With EAM (force field), we obtain for Fe₃Ni₂ (space group P4/mmm) (-2.4% biaxial strain in the (001) plane) a mean atomic volume of 10.4 Å3/atom.
With RPBE, we obtain for GaTaC₂ (space group P6₃mc) a direction-averaged hole mass mh (harmonic mean) of 2.937 mₑ.
With GW (G0W0@PBE), we obtain for ordered Ga₀.₅Al₀.₅N (space group P3m1) (+3% biaxial strain in the (0001) plane) a computed min. direct gap of 3.816 eV.
With GGA-PBE, we obtain for InAlO₃ (space group R3c) (+2% biaxial strain in the (0001) plane, other dimensions held) a strain energy per atom of 11.79 meV per atom and a ⟨σ∥⟩ (tension positive) of 8.998 GPa.
With LDA, we obtain for β-SiBr₄ (+1.5% uniaxial strain along [001]) a direction-averaged hole mass mh (harmonic mean) of 2.376 mₑ.
With LDA, we obtain for 4H-ZnS a mean atomic volume of 18.7 Å3/atom. Experimentally, ZnS (P63mc) has a volume of 19.81 Å³/atom (4-layer polytype, diffraction).
With GGA-PBEsol, we obtain for BaZr3O6 (space group R32) (at 15 GPa) a mean atomic volume of 12.5 Å3/atom.
With HSE06@PBE, we obtain for MgSiN₂ (space group R-3m) a computed min. direct gap of 6.657 eV. When MgSiN2 (Pna21) is measured, the smallest direct gap is 6.35 eV (film, optical transmittance).
Calculations on NiAs-type MgS (space group P6₃/mmc) with GGA-PBEsol yield a calculated density of 2.676 g/cm3, a nearest-neighbor distance averaged over all atoms of 2.596 Å, a cell parameter a of 3.630 Å, a unit cell dimension c of 6.130 Å and a shortest distance between magnesium and a neighbouring atom of 2.596 Å. In the lab, MgS (Fm-3m) shows a density of 2.68 g/cm³ (pycnometry).
Calculations on PtCu₃ (space group Pm-3m) with GGA-PBEsol yield a mean atomic volume of 12.4 Å3/atom.
Calculations on Nb₃VO₈ (space group Cmmm) with AM05 yield a magnetization M of 0.28 μB/atom.
Calculations on CoGe2 (space group Cmce) with LDA (remark: doubtful: it includes the strain energy of another functional's geometry) yield a formation enthalpy of -0.27 eV atom⁻¹.